Simulation summary

We ran LDA on GaCdCaSr (F-43m) and found that its lowest zone-centre optic mode frequency (negative when imaginary) is 70.04 cm-1. We ran r2SCAN on OsSrK$_{2}$O$_{6}$ (Fm-3m) (remark: doubtful) and found that its mean clamped-ion dielectric constant is 3.905 and its directionally averaged long-wavelength refractive index is 1.976. We ran Stillinger-Weber (force field) on Cd3Hg3Se5Te (P3m1) (-1% biaxial strain in the (10-10) plane) and found that its lowest zone-centre optic mode frequency (negative when imaginary) is 24.83 cm-1. When YLaLiNaTe$_{4}$ (P2/m) is calculated with DD-RSH-CAM, the calculated VBM–CBM gap is 2.03 eV. We ran PET-OMat-S+D3(BJ) (machine-learned potential) on CdHgS$_{2}$ (Cm) (remark: without LO-TO splitting) and found that its maximum zone-center phonon frequency (no LO-TO splitting) is 292 cm-1. When Cu2ZnIn2Se5 (Cm) is calculated with MACE-MPA-0 (machine-learned potential), the formation energy from the elements is -0.50 eV/atom. When Mg$_{2}$BaO$_{3}$ (Immm) is calculated with DSH, the calculated lowest direct bandgap is 6.296 eV. We ran PBEsol on Y$_{2}$LuLaO$_{6}$ (Pm) (+0.5% uniaxial strain along [100]) and found that its strain energy is 0.130 meV atom⁻¹ and its applied uniaxial stress (σ > 0 for tension) is 0.606 GPa. When Sn$_{2}$GeSi$_{5}$ (Pm) is calculated with PBEsol, the cell parameter a is 7.019 angstrom, the b lattice parameter is 4.058 angstrom, the lattice parameter c is 7.051 angstrom, the volumetric mass density is 3.953 g/cc, the ⟨d$_{NN}$⟩ is 2.412 angstrom and the lattice angle β of the conventional cell is 109.6 deg. When RuB$_{2}$ (Pmmn) is calculated with HISS, the cell volume per atom is 8.7 Å³ per atom. When it is measured, the volume is 8.97 Å³/atom (diffraction). We ran LDA on Fe2P-type Pt2Ge (P-62m) and found that its calculated VBM–CBM gap is 0.00 eV. When Ga$_{3}$InN$_{4}$ (P-43m) is calculated with PET-MAD-S 1.6+D3(BJ) (machine-learned potential), the formation energy from the elements is -0.54 eV/atom. We ran LDA on CaAu2Te2 (P-3m1) and found that its formation energy from the elements is -0.61 eV/atom. We ran MACE-MPA-0+D3(BJ) (machine-learned potential) on MgCd2Zn2O5 (Imm2) (remark: without LO-TO splitting) and found that its maximum zone-center phonon frequency (no LO-TO splitting) is 543 cm-1. We ran PET-OMat-S (machine-learned potential) on In$_{6}$PAs$_{3}$Sb$_{2}$ (P-4m2) (remark: without LO-TO splitting) and found that its maximum zone-center phonon frequency (no LO-TO splitting) is 271 cm-1. When AgZnZrHf (P4mm) is calculated with PBEsol (remark: without LO-TO splitting), the maximum zone-center phonon frequency (no LO-TO splitting) is 193 cm-1. When AlZnAu$_{2}$Li (P3m1) is calculated with PBEsol, the lowest zone-centre optic mode frequency (negative when imaginary) is 71.47 cm-1, the ab-plane electron-phonon resistivity at 300 K is 10.84 μΩ cm, the 300 K lattice-scattering resistivity along c is 8.150 μΩ cm, the electron-phonon coupling strength λ is 0.454 and the electronic mean free path ℓ at 300 K is 11.39 nm. We ran HSE06 on Cd4SSe3 (P-4m2) and found that its calculated VBM–CBM gap is 1.37 eV. We ran PBEsol on Pb$_{4}$SrSe$_{5}$ (Immm) (remark: doubtful) and found that its electron effective mass m* is 0.28 mₑ. When WOCl4 (I4) (+1% biaxial strain in the (001) plane, other dimensions held) is calculated with rVV10, the lowest zone-centre optic mode frequency (negative when imaginary) is 77.28 cm-1. We ran HSE06 on Mg2HgZn2Se5 (I-4m2) (at 1.5 GPa) and found that its calculated VBM–CBM gap is 1.99 eV. When Sc3Pd2Au (P4/mmm) is calculated with LDA (remark: doubtful: it includes the strain energy of another functional's geometry), the formation energy from the elements is -0.88 eV/atom. When Pd3Se2 (R32) (at 5 GPa) is calculated with HSEsol, the cell volume per atom is 17.4 Å³ per atom. When Fe8Co2InSn (I4/mmm) is calculated with PBEsol (remark: without LO-TO splitting), the maximum zone-center phonon frequency (no LO-TO splitting) is 298 cm-1.